Computed values

formula  space group  case  theory  calculated band-gap energy [eV]  expt.
CrB-type ScSi  Cmcm  +1% biaxial strain in the (100) plane  DFT (LDA)  0.00  unstrained ScSi (Cmcm): band gap 0 eV (metallic, no gap)
Fe3AlInSi3  P-1  -  vdW-DF-C09  0.15  -
Cu1 O2  Cmcm  -  rev-vdW-DF2  0.00  -
Hf1 S8 Sn1 V2  P2/m  AFM, alternating (001) planes  r2SCAN+D3(BJ)  0.00  -
Ag1 Au1 Ir4 Y6  I4/mmm  -  DFT (LDA)  0.00  -
Ga3 In1 N1 P1 Sb2  Pmm2  -  DFT-HSE06  0.00  -
Ag1 Au1 Ba4 O6  Cmcm  under 20 GPa pressure  MS1  1.82  -
Ba2 Cd4 In1 Si3  P-4m2  -  DFT-HSE06  0.00  -
Ge1 Te4 Zr1  Cmc21  under 1.5 GPa pressure  DFT-HSE06  0.64  Ge1 Te4 Zr1 (Cmc21) at ambient pressure: band gap 0.5 eV (photoresponse onset)
Na2 O4 Rb1 Tc1  I-4  -  DFT-PBEsol  0.91  -
RbBiCl6  R-3m  -  BEEF-vdW  0.41  -
ordered Pd2AgZn0.5Cd0.5  P4/mmm  -  DFT-HSE06  0.00  -